PBEsol0 run on Sr2MnWO6 in P21/c, +2.4% biaxial strain in (100), no Poisson relaxation (remark: not the ground state) finished: maximum spin magnetic moment on a single atom = 4.455 μ_B [measured: unstrained Sr2MnWO6 (P21/c): ordered moment = 4.54 μB (for Mn, 2.4 K, neutron powder diffraction)]
OFR2 run on KAgPtF6 in P312, -2% biaxial strain in the (0001) plane finished: strain-induced change in total energy = 2.721 meV atom⁻¹, mean in-plane stress (negative in compression) = -1.077 GPa
r²SCAN+D3(BJ)-ATM run on CdSbO2Cl in C2/m (remark: doubtful) finished: directional harmonic mean hole mass ⟨1/mh*⟩⁻¹ = 1.723 m_e
LDA+SOC run on Ti5Ni3 in Im-3m finished: electronic DOS in a window of about ±0.2 eV centered on the Fermi energy = 1.697 states/eV per atom
PBEsol+SOC run on Hf2NbVN4 in P-1, 60% unlike-species pairs, P-1 ordering finished: electronic DOS in a window of about ±0.4 eV centered on the Fermi energy = 0.264 states/eV per atom
r²SCAN run on Mn2Fe2PtNi3 in I4mm (remark: doubtful: it relaxed to a cell whose proportions differ from the given one's by over 8%; without LO-TO splitting) finished: maximum zone-center phonon frequency (no LO-TO splitting) = 296 1/cm
PBEsol run on Mn5CoSi6 in Immm (remark: not the ground state) finished: formation enthalpy = -0.34 eV per atom
r²SCAN run on NbBi6O12 in R-3 finished: theoretical E_gap = 0.00 eV
PET-OMat-S (machine-learned potential) run on Y2Hf3ScRh6 in I4mm finished: B0 = 137 GPa
SevenNet-0+D3(BJ) (machine-learned potential) run on ScIn6GaN8 in P3m1 finished: average volume per atom = 15.0 Å³ per atom
r²SCAN run on LaSn in Pm-3m finished: electronic DOS in a window of about ±0.2 eV centered on the Fermi energy = 1.293 states/eV per atom, mean carrier speed at the Fermi energy = 4.019 10⁵ m/s
r²SCAN+rVV10 run on C34H16 in P21/c finished: directional harmonic mean hole mass ⟨1/mh*⟩⁻¹ = 2.478 m_e
mTASK run on Na2PtC6N6 in P-31m, +1.5% biaxial strain in (0001), no Poisson relaxation (remark: doubtful) finished: effective mass of electrons = 4.93 m_e
PBEsol run on MnCoSi in I4mm finished: total magnetic moment per atom = 0.73 μB per atom
r²SCAN run on Hf3Zr5C4S2O2 in Pm (remark: doubtful: it includes the strain energy of another functional's geometry) finished: formation enthalpy = -1.73 eV per atom
HSE06 run on B-Ta2O5 in C2/c, +1% biaxial strain in the (001) plane finished: theoretical lowest direct band-gap energy E_dir = 4.759 eV, strain-induced change in total energy = 1.975 meV atom⁻¹, mean in-plane stress (negative in compression) = 2.897 GPa [measured: unstrained Ta2O5 (Amm2): band gap = 4.0 eV (powder, diffuse reflectance)]
r²SCAN run on InN in P42/mnm finished: C33 = 244.4 GPa, C44 = 45.73 GPa, νH = 0.337, empirically predicted hardness HV = 7.165 GPa, vL (polycrystal) = 5.435 km/s, polycrystalline shear wave velocity = 2.694 km/s [measured: InN (P63mc): Vickers hardness = 11.2 GPa]
PET-OMat-S (machine-learned potential) run on Hf4V2Ge5 in Ibam finished: lowest zone-center optical phonon frequency (negative if imaginary) = 63.67 1/cm
HSE06 run on SrCu2SiS4 in P-42c finished: theoretical E_gap = 2.00 eV [measured: SrCu2SiS4 (P3121): band gap = 3.04 eV (powder, 295 K, diffuse reflectance)]
GW (G₀W₀@r²SCAN) run on Cd2Zn3Se3Te2 in R3m, constrained to the Hg2Zn3Se3Te2 lattice finished: theoretical lowest direct band-gap energy E_dir = 0.980 eV
MACE-MPA-0+D3(BJ) (machine-learned potential) run on Ca2CrNbO6 in C2/m finished: B0 = 174 GPa
PET-OMat-S (machine-learned potential) run on MgMo5Se8 in F-43m (remark: without LO-TO splitting) finished: maximum zone-center phonon frequency (no LO-TO splitting) = 364 1/cm
r²SCAN run on Cs3RbRhO4 in Cm, sheared by +1.8% between the [010] and [100] axes finished: average nearest-neighbor distance ⟨dNN⟩ = 2.361 Å, d_min(Rh–first shell) = 1.916 Å, maximum first-shell Rh–neighbour separation r_max = 1.921 Å
optB88-vdW run on BaCdZnBi2 in Cmc21 finished: electronic DOS in a window of about ±0.2 eV centered on the Fermi energy = 0.263 states/eV per atom